* 1T-TaS2 in P-3m1, two-dimensional (2D) nanosheet, 3-layer: PBE+D3(BJ) vacuum work function 5.1 eV [expt.: TaS2 (P-3m1): work function = 5.2 eV]
* D023 ZrAl3 in I4/mmm, (100) surface, 6.0 Å film: r2SCAN (remark: doubtful: it includes the strain energy of another functional's geometry) surface energy γ 1.8 J m-2
* alpha-SnO in P4/nmm, two-dimensional (2D) nanosheet, 4-layer: LDA electron affinity 3.9 eV [expt.: SnO (P4/nmm): electron affinity = 3.8 eV (printed film about 4 nm thick, UPS)]
* InAl2N3(11-20) slab in P3m1, slab thickness = 9.8 Å: r2SCAN electron affinity 3.8 eV
* Al5InN6(010) slab in C2/m, slab thickness = 4.4 Å: PET-OMat-S (machine-learned potential) surface energy γ 3.3 J m-2
* CoSi2 in I4/mmm, neutral interstitial carbon atom (C_{i}), biaxially strained by -1.2% in the (001) plane, supercell of 24 atoms, silicon-rich: PBE formation energy E_f 3.4 eV
* WSeTe in P6_3mc, two-dimensional (2D) nanosheet, 1-layer: HSEsol calculated Eg 1.9 eV
* KCl: r2SCAN calculated Eg 5.8 eV [expt.: band gap = 8.69 eV]
* dhcp Au(0001) slab, slab thickness = 12.0 Å: RPBE vacuum work function 5.1 eV [expt.: Au (Fm-3m): work function = 5.2 eV (approximate value)]
* TiRuO3 in R3c: PBE calculated Eg 0.4 eV
* In3GaAlP2As3 in Cm: r2SCAN+D3(BJ) calculated Eg 0.9 eV
* InGa4AlN6 in Cm, neutral missing gallium atom (v_{Ga}) (site 2 of 4), 36-atom simulation cell: LDA (remark: doubtful: the moment doesn't fit the electron count, so bands are partly filled on this k-mesh) cell spin magnetic moment 2.699 μB, largest single-site spin moment (m_max) 0.405 μB
* Sn4As3P in Pm-3m, Te substituting for P, 1 in 4: r2SCAN+SOC density of states within about 0.4 eV of the Fermi energy 0.347 states/eV per atom
* InAlP2 in Cm: PBE density 3.599 g/cc, average nearest-neighbor distance 2.427 Å, mean In–neighbor distance (4 nearest neighbors) 2.539 Å
* delafossite AgInO2 in R-3m, (11-20) surface, 6.6 Å film: PET-OMat-S (machine-learned potential) surface energy γ 0.8 J m-2
* MgZn3S4 in Pmm2, phosphorus substitutional on sulfur (P_{S}) (next to 2 Mg and 2 Zn), 25% P doping, +3% biaxial strain in the (001) plane: PBE (remark: doubtful) cell spin magnetic moment 0.183 μB, largest single-site spin moment (m_max) 0.067 μB
* TiNi3Al2(11-20) slab in P-3m1, slab thickness = 6.1 Å: PET-OMat-S (machine-learned potential) surface energy γ 1.6 J m-2
* Si6CGe5 in P3m1, arsenic substitutional on germanium (As_{Ge}) (site 1 of 5), substituted fraction x = 1/15: PBEsol density of states within about 0.4 eV of the Fermi energy 0.118 states/eV per atom
* TaWMo2(010) slab in Cmm2, slab thickness = 11.4 Å: PW91 (remark: doubtful: it includes the strain energy of another functional's geometry) surface energy γ 2.8 J m-2
* Fe5Co2Ni3 in P2/m, Pt substituting for Fe (site 2 of 3), 20% Pt: PBE density of states within about 0.4 eV of the Fermi energy 0.962 states/eV per atom, spin polarization near the Fermi level -41.31 %, cell spin magnetic moment 15.76 μB, largest single-site spin moment (m_max) 2.735 μB
* Ta2NbN3(10-10) slab in P-62c, slab thickness = 4.5 Å: PBEsol surface energy γ 3.5 J m-2
* Sb2Se3 in Pnma: PBE+D3(BJ) lattice parameter a 11.69 Å, b 3.991 Å, unit-cell edge length c 11.33 Å, density 6.036 g/cc, average nearest-neighbor distance 2.687 Å, average spacing between neighboring layers 5.847 Å [expt.: a = 11.77, b = 3.962, c = 11.62 Å (diffraction, on the paper's own axes), density = 5.88 g/cm³ (antimonselite)]
* Nb2Mo2CN3 in P3m1, neutral carbon antisite on the nitrogen site (C_{N}) (site 2 of 3), vs. pure elements, 32 atoms/cell: PBE (remark: doubtful: it includes the strain energy of another functional's geometry) formation energy E_f 1.2 eV
* Cd4S3Se in P3m1, (11-20) surface, 6.4 Å film: AM05 (remark: doubtful: it includes the strain energy of another functional's geometry) surface energy γ 0.3 J m-2